1. GaBP2 (space group P-4m2): PBEsol mean atomic volume 15.4 Å³ per atom
2. MoOs2Al (space group Fm-3m): PBEsol mean atomic volume 14.1 Å³ per atom
3. HfZr5Ti4Si6 (space group Amm2): PBEsol DOS near EF (about ±0.4 eV) 0.599 states/eV per atom
4. MgZn3O4 (space group Cc), (001)-plane biaxial strain: -2%: r²SCAN mean atomic volume 11.6 Å³ per atom
5. B3N2P (space group P3m1): PBEsol mean atomic volume 7.6 Å³ per atom
6. SrSnS2 (space group P21/c): r²SCAN+D3(BJ)-ATM directionally averaged hole effective mass (harmonic mean) 0.301 m0
7. ScZnInO4 (space group R3m): PBEsol0 calculated Eg (direct) 4.109 eV
8. Au2ScGaSe4 (space group P-3m1): SevenNet-0 (machine-learned potential) mean atomic volume 26.2 Å³ per atom
9. karrooite (MgTi2O5) (space group Cmcm), +3% biaxial (001) strain at constant perpendicular cell length: PBE strain-induced change in total energy 24.66 meV/atom, average in-plane stress (tensile positive) 10.88 GPa
10. Si7C (space group P-43m), (111)-plane biaxial strain: -0.8%: PET-OMat-S (machine-learned potential) mean atomic volume 17.3 Å³ per atom
11. Mo2Ta3N5 (space group R-3m), at 20 GPa: PBE (remark: doubtful) DOS near EF (about ±0.2 eV) 0.479 states/eV per atom
12. TaNbN2 (space group Pmm2), +3% biaxial (001) strain at constant perpendicular cell length: LDA (remark: doubtful) DOS near EF (about ±0.2 eV) 0.054 states/eV per atom
13. RuCo3GeSi3 (space group R3): r²SCAN DOS near EF (about ±0.2 eV) 0.367 states/eV per atom, spin polarization P close to the Fermi level -49.58 %, highest spin moment of any atom 0.458 Bohr magnetons
14. Ag4OI2 (space group I4/mmm), keeping the Na4OI2 lattice: PBEsol (remark: doubtful) DOS near EF (about ±0.2 eV) 0.069 states/eV per atom
15. MnFe2Si (space group Fm-3m): WC DOS near EF (about ±0.2 eV) 1.000 states/eV per atom, Fermi velocity averaged over the Fermi surface 1.301 10⁵ m/s, spin polarization P close to the Fermi level 98.37 %, highest spin moment of any atom 2.352 Bohr magnetons
16. MnFe3Ni4 (space group P2/m): LDA (VWN) DOS near EF (about ±0.2 eV) 1.036 states/eV per atom, spin polarization P close to the Fermi level 21.58 %, highest spin moment of any atom 2.426 Bohr magnetons
17. MoTiC2 (space group P-6m2): LDA (VWN) DOS near EF (about ±0.2 eV) 0.400 states/eV per atom, Fermi velocity averaged over the Fermi surface 5.703 10⁵ m/s
18. W2MoS6, 2D form: HSE06@PBE calculated band gap 2.46 eV
19. Zn2InAlO5 (space group P63/mmc): r²SCAN mean atomic volume 11.3 Å³ per atom
20. Ge4S2SeTe (space group Pm): LDA (remark: doubtful: it includes the strain energy of another functional's geometry) formation enthalpy -0.20 eV per atom
21. Sn5MgO6 (space group P4mm), (001)-plane biaxial strain: +0.75%: PET-OMAD-S+D3(BJ) (machine-learned potential) strain-induced change in total energy 1.033 meV/atom, average in-plane stress (tensile positive) 1.369 GPa
22. Pb2MnHgO4 (space group P4/mmm): LAK (remark: doubtful: it includes the strain energy of another functional's geometry) formation enthalpy -1.39 eV per atom
23. TiSiO4 (space group Cmmm): HSEsol calculated Eg (direct) 2.631 eV
24. InS (space group I4/mcm): PBEsol density 5.065 g/cc, mean nearest-neighbor separation 2.685 Å, lattice parameter a 7.673 Å, unit-cell edge length c 6.544 Å, average S-site bond length (2 nearest neighbors) 2.489 Å; vs measured: InS (orthorhombic, Pnnm): density 5.2 g/cm³ (298 K)
25. GaAlSb2 (space group R3m): PET-OMat-S (machine-learned potential) bulk elastic modulus 48 GPa
26. Hf2ZrCr2N5 (space group R3m), +1.5% biaxial strain in the (0001) plane: MACE-MPA-0 (machine-learned potential) mean atomic volume 10.8 Å³ per atom
27. NiCu4 (space group C2/m), +1% biaxial (100) strain at constant perpendicular cell length: LDA mean nearest-neighbor separation 2.470 Å, shortest Ni–neighbor distance in the first coordination shell 2.467 Å, maximum first-shell bond length around nickel 2.501 Å
28. GaScBN3 (space group P3m1), keeping the GaAlBN3 lattice: PBEsol calculated Eg (direct) 2.939 eV
29. wurtzite MgTe (space group P63mc), (0001)-plane biaxial strain: -3%: PBEsol mean atomic volume 32.3 Å³ per atom; vs measured: unstrained MgTe (P63mc): volume 33.00 Å³/atom (diffraction)
30. 2H-SnS2 (space group P-3m1), uniaxially strained by -3% along [11-20], zero transverse strain: GW (G0W0@PBE) calculated band gap 1.94 eV; vs measured: unstrained SnS2 (hexagonal, P-3m1): band gap 2.3 eV
31. CoNi2WO6 (space group R3), 6 GPa: PBE highest spin moment of any atom 2.357 Bohr magnetons
32. TaVS2Se2, 2D form: PBEsol mean nearest-neighbor separation 2.423 Å, height difference Δz between the highest and lowest atoms 3.362 Å, lattice parameter a 3.306 Å, unit-cell edge length b 5.745 Å, average V-site bond length (6 nearest neighbors) 2.412 Å